potassium peroxide (KO) (#139) was studied in r2SCAN+U, where its mean atomic volume equals 21 Å3/atom. When KO (Cmce) is measured, the volume is 19.10 Å³/atom (diffraction).
Within DFT (r2SCAN), Sr2CaF6 (P-3m1) is found to have a net spin moment of 0.0 Bohr magnetons per atom.
Within DD-r2SCANH, potassium fluoride (KF) (#225) is found to have a calculated electronic band gap of 12.2 eV. In experiments on it, the band gap is 10.8 eV (rock salt, mostly low-temperature values).
ZnSO4 (C2221) was studied in hybrid DFT (HSE06), where its calculated smallest direct gap equals 6.70 eV, its crystal density equals 2.93 g/cc and its energy relative to competing phases equals -62 meV per atom. In experiments on ZnSO4 (zinkosite, Pnma), the density is 3.883 g/cm³ (298 K).
Within r2SCANh, the beryllium chromium fluoride BeCrF4 (#15) is found to have an enthalpy of formation of -3.2 eV per atom.
K2Nb2O5S (#99) was studied in hybrid DFT (HSE06), where its calculated electronic band gap equals 2.2 eV.
the scandium iridium gallium boride Sc2Ir5GaB2 (#127) was studied in DFT (r2SCAN), where its crystal density equals 14.24 g/cc, its energy relative to competing phases equals -88 meV per atom, its atomisation energy per atom equals 6.80 eV per atom and its D(EF) equals 0.11 per eV per atom.
Zn2(OH)4·5H2O (#5) was studied in r2SCAN+rVV10, where its calculated electronic band gap equals 4.0 eV.
Within DFT-PBE, Tl2TeCl6 (#225) is found to have a net spin moment of 0.0 Bohr magnetons per atom.
GdPtSn (F-43m) (compare: structure) was studied in PBEsol against the same structure, where its PBEsol energy above the lower-energy polymorph reported for this attempt equals 121 meV per atom.
Within DFT-PBE, the sodium magnesium antimonide NaMgSb (#129) is found to have a crystal density of 3.36 g/cc, an energy relative to competing phases of -112 meV per atom and an atomisation energy per atom of 2.28 eV per atom.
Within r2SCAN+U, the manganese iron fluoride Mn2FeF6 (#12) is found to have a net spin moment of 0.7 Bohr magnetons per atom.
Within DFT-PBE, YSc3 (P63/mmc) is found to have a net spin moment of 0.0 Bohr magnetons per atom.
RbIF8 (#107) was studied in DFT (r2SCAN), where its calculated smallest direct gap equals 2.54 eV.
Li2MgGe (F-43m) was studied in DFT (r2SCAN), where its calculated electronic band gap equals 0.2 eV.
elpasolite CLYC was studied in r2SCAN+rVV10, where its mean atomic volume equals 28 Å3/atom. When it is measured, the volume is 28.82 Å³/atom (diffraction).
Within DFT (r2SCAN), the rubidium sodium chromium oxide RbNaCrO4 (#82) is found to have a bulk modulus B0 of 18 GPa.
Tl2PS3 (P-1) (no spin) was studied in r2SCAN+rVV10, where its shear modulus of elasticity equals 8 GPa and its Young's modulus equals 22 GPa.
antimony sulfoiodide (SbSI) (#62) was studied in DFT-PBE, where its enthalpy of formation equals -0.3 eV per atom. As measured, SbSI (phase not stated) has a formation enthalpy of -25.4 kcal/mol, or -0.367 eV/atom (vapour pressure measurement).
Within DFT-PBE, ScTiBe4 intermetallic (#216) is found to have a largest atomic magnetic moment of 0.69 Bohr magnetons, a μ0M of 0.24 T, a Fermi-level spin polarization magnitude of 64 % and an energetic preference for ferromagnetism over the lowest-lying alternative ordering of 33 meV per magnetic atom.
Within r2SCAN+rVV10, the barium iron sulfide BaFe2S3 (#63) is found to have an enthalpy of formation of -1.2 eV per atom.
Within hybrid DFT (HSE06), gallium niobate (GaNbO4) (#12) is found to have a calculated electronic band gap of 5.1 eV.
Within DFT (r2SCAN), the lanthanum nickel aluminum iodide La2NiAlI (#187) is found to have a calculated smallest direct gap of 0.23 eV.
Within DFT (r2SCAN), the potassium lanthanum oxide KLaO2 (#166) is found to have a mean atomic volume of 19 Å3/atom. Experiment gives KLaO2 (R-3m) a volume of 18.49 Å³/atom (diffraction).
the lead titanium oxide Pb3TiO5 (#1) was studied in an optimally tuned hybrid with spin-orbit coupling, where its calculated electronic band gap equals 3.7 eV.
the calcium lanthanum iron oxide CaLaFeO4 (#107) was studied in r2SCAN+U, where its mean atomic volume equals 13 Å3/atom.
Within DFT (r2SCAN), the calcium nickel carbide CaNi2C (#181) is found to have a mean atomic volume of 13 Å3/atom.
Within DFT-PBE, the nickel hafnium tantalum oxide NiHfTa2O8 (#3) is found to have an enthalpy of formation of -2.6 eV per atom.
the sodium manganese gold oxide Na3Mn2AuO6 (#12) was studied in r2SCAN+U+rVV10, where its largest atomic magnetic moment equals 3.29 Bohr magnetons, its μ0M equals 0.00 T and its energetic preference for ferromagnetism over the lowest-lying alternative ordering equals -46 meV per magnetic atom.
Within r2SCAN+U, GaVMo2O6 (R-3) is found to have a mean atomic volume of 11 Å3/atom.
the thallium scandium fluoride Tl3ScF6 (#128) was studied in DFT (r2SCAN), where its net spin moment equals 0.0 Bohr magnetons per atom.
Within DFT (r2SCAN), the (211) surface of tetragonal Mo2B (I4/mcm) is found to have an E_vac − EF of 4.7 eV.